First-principles data

Calculations on Ge5C3 (space group P3m1, no. 156) with GFN1-xTB (tight binding) yield a VRH shear modulus G of 19.54 GPa, a VRH Young's modulus of 52.51 GPa, an elastic constant C11 of 180.3 GPa, an elastic constant C12 of 70.74 GPa, an elastic constant C13 of 12.62 GPa and an elastic constant C33 of 56.84 GPa.
Calculations on PtHfSe4 (space group P2/m, no. 10) with MACE-MPA-0+D3(BJ) (machine-learned potential) yield a VRH shear modulus G of 17.60 GPa and a VRH Young's modulus of 46.37 GPa.
With MACE-MPA-0 (machine-learned potential), we obtain for Tl3Na (space group Pm-3m, no. 221) a VRH shear modulus G of 5.30 GPa, a VRH Young's modulus of 14.65 GPa, an elastic constant C11 of 23.88 GPa, an elastic constant C12 of 19.51 GPa, an elastic constant C44 of 9.45 GPa and an isotropic Poisson ratio (VRH) of 0.384.
With PET-OMat-S+D3(BJ) (machine-learned potential), we obtain for 2H-zinc selenide a VRH shear modulus G of 27.22 GPa, a VRH Young's modulus of 71.26 GPa, a ΔE relative to the ZB phase of 3.22 meV atom⁻¹, an isotropic Poisson ratio (VRH) of 0.309, an isotropic aggregate VP of 4.318 km/s and a polycrystalline transverse sound velocity of 2.270 km/s. Experiment gives ZnSe (F-43m) a shear modulus of 28.9 GPa (polycrystal, ultrasonic pulse-echo overlap), a Young's modulus of 70 GPa, a longitudinal speed of sound of 4.58 km/s and a transverse speed of sound of 2.46 km/s. Experiment gives ZnSe (zinc blende, F-43m) a Poisson's ratio of 0.28.
With PBE+D3(BJ), we obtain for Janus SnSSe (space group P3m1) a VRH shear modulus G of 21.26 GPa, a VRH Young's modulus of 53.08 GPa, an elastic constant C11 of 113.1 GPa, an elastic constant C12 of 30.81 GPa and an elastic constant C13 of 15.51 GPa.
With PBEsol, we obtain for wurtzite ZnTe (space group P63mc) a VRH shear modulus G of 23.57 GPa, a VRH Young's modulus of 61.40 GPa, an elastic constant C11 of 85.87 GPa, an elastic constant C12 of 39.09 GPa and an elastic constant C13 of 28.77 GPa. Measurements on ZnTe (F-43m) find a shear modulus of 23.5 GPa and a Young's modulus of 60 GPa (polycrystal, 298 K).
With SevenNet-l3i5 (machine-learned potential), we obtain for Ru11Ni (space group Pmm2) a VRH shear modulus G of 83.65 GPa, a VRH Young's modulus of 229.3 GPa, an isotropic Poisson ratio (VRH) of 0.371, an isotropic aggregate VP of 5.891 km/s, a polycrystalline transverse sound velocity of 2.669 km/s and a ΘD (elastic) of 373.6 K.
Calculations on Ni3Co3FeMn (space group P-4m2, no. 115) with PET-OMat-S (machine-learned potential) yield a VRH shear modulus G of 81.46 GPa, a VRH Young's modulus of 210.4 GPa, an elastic constant C11 of 223.3 GPa, an elastic constant C12 of 127.1 GPa, an elastic constant C13 of 147.6 GPa and an elastic constant C33 of 225.0 GPa.
With PBEsol, we obtain for gallium antimonide (space group F-43m, no. 216) (cell parameters taken from InSb) a VRH shear modulus G of 21.38 GPa, a VRH Young's modulus of 44.88 GPa, an elastic constant C11 of 39.88 GPa, an elastic constant C12 of 4.97 GPa, an elastic constant C44 of 24.49 GPa and an isotropic Poisson ratio (VRH) of 0.050. Measurements on unstrained GaSb (cubic, F-43m) find a Young's modulus of 76 GPa (298 K). Measurements on unstrained GaSb (sphalerite, F-43m) find a Poisson's ratio of 0.3. Measurements on unstrained GaSb (zincblende, F-43m) find a shear modulus of 35.4 GPa (isotropic polycrystal average).
Calculations on rock-salt rubidium chloride with PBEsol yield a VRH shear modulus G of 8.47 GPa, a VRH Young's modulus of 21.79 GPa, an elastic constant C11 of 40.15 GPa, an elastic constant C12 of 5.41 GPa and an elastic constant C44 of 5.00 GPa. In the lab, it shows a shear modulus of 7.5 GPa (cubic, polycrystal, 293 K), a Young's modulus of 19 GPa (polycrystal, 298 K), a C11 of 37.49 GPa (single crystal, 259 K), a C12 of 6.3 GPa (rocksalt) and a C44 of 4.7 GPa (cubic, 298 K).
Calculations on ordered Mg0.5Cd0.5Te (space group I-42d, no. 122) with PBEsol yield a VRH shear modulus G of 12.62 GPa, a VRH Young's modulus of 34.16 GPa, an elastic constant C11 of 48.72 GPa, an elastic constant C12 of 33.51 GPa and an elastic constant C13 of 33.72 GPa.
Calculations on lanthanum yttrium oxide (space group P3m1, no. 156) with PBE yield a VRH shear modulus G of 30.77 GPa, a VRH Young's modulus of 85.08 GPa, an elastic constant C11 of 206.1 GPa, an elastic constant C12 of 131.1 GPa and an elastic constant C13 of 78.98 GPa.